Calculated properties

* trigonal SnSi$_5$ (P31m): PBE (remark: without LO-TO splitting) highest optical phonon frequency at Γ 489 cm⁻¹
* cubic K$_2$PtH$_6$ (potassium hexahydridoplatinate(IV)) (Fm$\bar{3}$m): HSE06@PBE calculated E$_g$ 5.0 eV
* orthorhombic RbInH$_2$O$_2$ (Amm2): rev-vdW-DF2 formation energy per atom -1.1 eV per atom
* trigonal PbCdSSe (P3m1): PBE formation energy per atom -0.5 eV per atom
* orthorhombic ZrCoH$_3$ (zirconium cobalt trihydride) (Cmcm), ferromagnetically ordered: PBEsol magnetization M 0.1 Bohr magnetons per atom
* WTaS$_3$Se, 2D sheet: rev-vdW-DF2 (remark: doubtful) electron work function 5.9 eV
* monoclinic Mg$_2$CdZnO$_4$ (Pm), (001) in-plane biaxial strain of -0.8%: revPBE+D3(BJ) calculated E$_g$^dir 1.295 eV
* KInHf2Se6 (Amm2), at 6 GPa: PBEsol (remark: doubtful) average DOS within approximately ±0.2 eV of the Fermi level 0.173 states/eV per atom
* orthorhombic AuAlSe$_2$ (Pmn2$_1$): PBE+D3(BJ) distance from selenium to the furthest atom in its first coordination sphere 2.610 angstrom
* cubic MgZnAl$_4$O$_8$ (F$\bar{4}$3m), (001) in-plane biaxial strain of +3.6%: PBEsol calculated E$_g$^dir 4.027 eV
* monoclinic HfV$_3$O$_8$ (P2/m): CHGNet 0.3.0 (machine-learned potential) B$_0$ 196 GPa
* orthorhombic Al$_3$As$_2$Sb (Imm2): PET-MAD-S 1.6 (machine-learned potential) Hill shear modulus 34.95 GPa, isotropic Young's modulus in the Voigt–Reuss–Hill (VRH) scheme 87.91 GPa
* rhombohedral ordered In$_{0.5}$Ga$_{0.5}$S (R3m): PBE+D3(BJ) hole effective mass (harmonic mean over directions) 0.300 mₑ, Hill shear modulus 18.80 GPa, isotropic Young's modulus in the Voigt–Reuss–Hill (VRH) scheme 47.18 GPa, elastic modulus C$_{11}$ 89.88 GPa, elastic modulus C$_{12}$ 25.70 GPa
* fcc platinum: WC elastic modulus C$_{44}$ 84.17 GPa, VRH Poisson's ratio 0.386, longitudinal wave speed c$_L$ in a polycrystal 4.147 km/s, polycrystalline shear wave velocity 1.786 km/s, elastic Debye temperature θ$_D$ 242.5 K; vs expt.: C44 = 77 GPa (fcc), Poisson's ratio = 0.39 (fcc, 293 K), longitudinal speed of sound = 3.96 km/s (polycrystal, 293 K), transverse speed of sound = 1.67 km/s (polycrystal, 293 K), Debye temperature = 225 K (average value)
* simple cubic arsenic: LDA volume per atom 19 A^3/atom; vs expt.: As (R-3m): volume = 21.30 Å³/atom (4 K, diffraction)
* rhombohedral TiVO$_3$ (R$\bar{3}$), (11$\bar{2}$0) in-plane biaxial strain of +2%: WC maximum atom-resolved spin moment 1.849 μB
* hexagonal Sc$_2$In (P6$_3$/mmc), (10$\bar{1}$0) in-plane biaxial strain of -1.2%: PBEsol calculated E$_g$ 0.0 eV
* CuAu-ordered AlGaN2 (P-4m2): PET-MAD-S 1.6+D3(BJ) (machine-learned potential) lowest zone-center optical phonon frequency (negative if imaginary) 263.9 cm⁻¹
* indium(II) telluride-I: PET-OMAD-S (machine-learned potential) volume per atom 31 A^3/atom; vs expt.: InTe (Fm-3m): volume = 29.22 Å³/atom (diffraction)
* stannite Cu2CdSiTe4 (I-42m), at 2 GPa: HSE06 calculated E$_g$^dir 1.366 eV
* trigonal PdPt$_2$ (P$\bar{3}$m1): PBEsol (remark: doubtful) average DOS within approximately ±0.2 eV of the Fermi level 1.868 states/eV per atom
* Ga3Al2As3Bi2 (R3m), on the lattice of Ga3Al2Sb3Bi2: WC average DOS within approximately ±0.2 eV of the Fermi level 0.106 states/eV per atom
* Mg2STe (P3m1), -2% biaxial strain in the (0001) plane: PBEsol (remark: without LO-TO splitting) highest optical phonon frequency at Γ 370 cm⁻¹
* LiAuSb (P4/nmm): PET-OMat-S (machine-learned potential) volume per atom 23 A^3/atom
* monoclinic Sc$_2$In$_3$AlN$_6$ (P2/m): PBE volume per atom 12 A^3/atom
* tetragonal GaSi$_2$VO$_8$ (I$\bar{4}$m2): RPBE formation energy per atom -2.0 eV per atom
* Sc5V2C7 (Cmmm): PBE formation energy per atom -0.5 eV per atom
* trigonal NaLiSO (P3m1), under 5 GPa pressure: CHGNet 0.3.0 (machine-learned potential) volume per atom 14 A^3/atom
* hexagonal ZnPbS$_2$ (P$\bar{6}$m2): HSE06 calculated E$_g$ 0.8 eV
* tetragonal W$_3$Ge$_2$Si$_4$ (I4/mmm): PBEsol a 3.239 angstrom, lattice parameter c 23.83 angstrom, mass density 10.75 g/cm³, mean nearest-neighbor separation 2.605 angstrom, minimum first-shell coordination distance d$_{min}$ of Ge 2.655 angstrom, distance from germanium to the furthest atom in its first coordination sphere 2.687 angstrom
* Fe2Ni5 (C2/m): revPBE average DOS within approximately ±0.2 eV of the Fermi level 1.042 states/eV per atom, spin polarization near the Fermi level -68.35 %, maximum atom-resolved spin moment 2.674 μB
* tetragonal Ga$_2$Al$_2$B$_3$As$_7$ (I$\bar{4}$m2): revTPSS calculated E$_g$ 0.6 eV